First-principles data

Li2MnFeO4 [P2] / DFT (PBEsol) (remark: doubtful) / lattice constant c 4.102 Å / longest distance from Fe to its first shell of neighbours 2.116 Å
AgNbO3 [Cmcm], +1% uniaxial strain along [001] / DFT (PBEsol) / lattice constant a 7.729 Å / lattice constant b 7.798 Å / lattice constant c 7.923 Å / density 6.920 g/cm³ / mean distance to the nearest neighbour 2.080 Å / shortest distance from Ag to its first shell of neighbours 2.357 Å; vs experiment: unstrained AgNbO3 (perovskite type): density = 6.782 g/cm³ (X-ray cell volume)
orthorhombic Nb<sub>2</sub>WRuO<sub>8</sub> [Cmm2, No. 35] / DFT (PBE) / longest distance from Ru to its first shell of neighbours 2.080 Å
Na2Zr2MnF14 [C2/m] / PBE+U / largest spin moment on one atom 3.470 μB
hexagonal ReSSe [P-6m2, No. 187] / DFT-LDA / lowest optical phonon at the zone centre (negative if imaginary) 31.28 cm⁻¹
trigonal Cd<sub>6</sub>S<sub>5</sub>Se [P3m1, No. 156], +1.6% isotropic strain within the (10-10) plane / HSE06@PBE / calculated band gap 1.53 eV
orthorhombic WTeO<sub>3</sub>Se<sub>3</sub> [Cmm2, No. 35], at 3 GPa / DFT-LDA / density of states within about 0.2 eV of the Fermi level 0.677 states/eV per atom
orthorhombic CoNi<sub>7</sub>Al<sub>8</sub> [Pmmm, No. 47], (001) biaxial strain, ε<sub>∥</sub> = +1%, ε<sub>⊥</sub> = 0 / EAM (force field) / energy relative to the unstrained cell 2.364 meV/atom / mean in-plane stress, positive in tension 3.237 GPa
tetragonal K<sub>2</sub>TaSbO<sub>6</sub> [P4/mmm, No. 123], +3% strain applied along the [110] axis / rSCAN (remark: doubtful) / hole mass (harmonic mean over directions) 1.228 m_e
monoclinic CuAg<sub>2</sub>TeS<sub>3</sub>I [Cm, No. 8] / DFT (PBE) (remark: without LO-TO splitting) / highest zone-center phonon frequency 314 cm-1
CoPd [P-6m2] / WC / net magnetic moment 1.07 μB/atom; vs experiment: CoPd (alloy, Fm-3m): saturation moment per atom = 1.165 μB (magnetic induction)
orthorhombic Ta<sub>5</sub>TiC<sub>6</sub> [Cmmm, No. 65] / DFT (PBE) / formation energy -0.73 eV/atom
trigonal HfZr<sub>2</sub>O<sub>6</sub> [P-3m1, No. 164] / DFT (PBE) / lattice constant a 3.608 Å / lattice constant c 8.839 Å / density 7.613 g/cm³ / mean distance to the nearest neighbour 2.202 Å
trigonal B<sub>3</sub>AlN<sub>4</sub> [P3m1, No. 156] / DFT (PBEsol) / lowest optical phonon at the zone centre (negative if imaginary) 196.8 cm⁻¹ / mean electronic relative permittivity 4.895 / long-wavelength refractive index (mean over directions) 2.212 / birefringence (extraordinary less ordinary index) 0.050
trigonal TiGeSi<sub>2</sub>O<sub>8</sub> [P3m1, No. 156], at 5 GPa / PBEsol+U / mean electron effective mass 1.04 m_e
hexagonal BiNbSe<sub>4</sub> [P-6m2, No. 187] / DFT-LDA / density of states within about 0.2 eV of the Fermi level 0.854 states/eV per atom
monoclinic NaP<sub>2</sub>BiSe<sub>6</sub> [P2<sub>1</sub>, No. 4], +0.5% isotropic strain within the (001) plane / GLLB-SC / calculated smallest direct gap 3.104 eV
half-Heusler TaFeSb [F-43m, No. 216] / r2SCAN meta-GGA (remark: without LO-TO splitting) / highest zone-center phonon frequency 275 cm-1
monoclinic Ca<sub>2</sub>PbSnO<sub>6</sub> [C2/m, No. 12] / DFT (PBE) / mean distance from the Ca site to its 12 nearest neighbours 2.929 Å
Mg2SeTe [R3m] / WC / elastic constant C33 65.53 GPa / elastic constant C44 10.52 GPa / Poisson's ratio (Hill average) 0.359 / longitudinal speed of sound in a polycrystal 4.087 km/s / transverse speed of sound in a polycrystal 1.915 km/s / elastic Debye temperature 205.9 K
orthorhombic Ba<sub>4</sub>Co<sub>2</sub>In<sub>2</sub>O<sub>9</sub> [Fmmm, No. 69] / PBE+U / formation energy -2.31 eV/atom
orthorhombic LiZrNbAg [Pmm2, No. 25] / DFT-LDA / volume 17.0 Å³/atom
trigonal HfZr<sub>2</sub>N<sub>3</sub> [P-3m1, No. 164], +1.2% strain applied along the [11-20] axis / DFT (PBEsol) / density of states within about 0.4 eV of the Fermi level 0.320 states/eV per atom / energy relative to the unstrained cell 1.746 meV/atom / uniaxial stress, positive in tension 4.269 GPa
β-silicon nitride, +0.8% isotropic strain within the (0001) plane / PET-OMAD-S (machine-learned potential) / energy relative to the unstrained cell 2.196 meV/atom / mean in-plane stress, positive in tension 4.162 GPa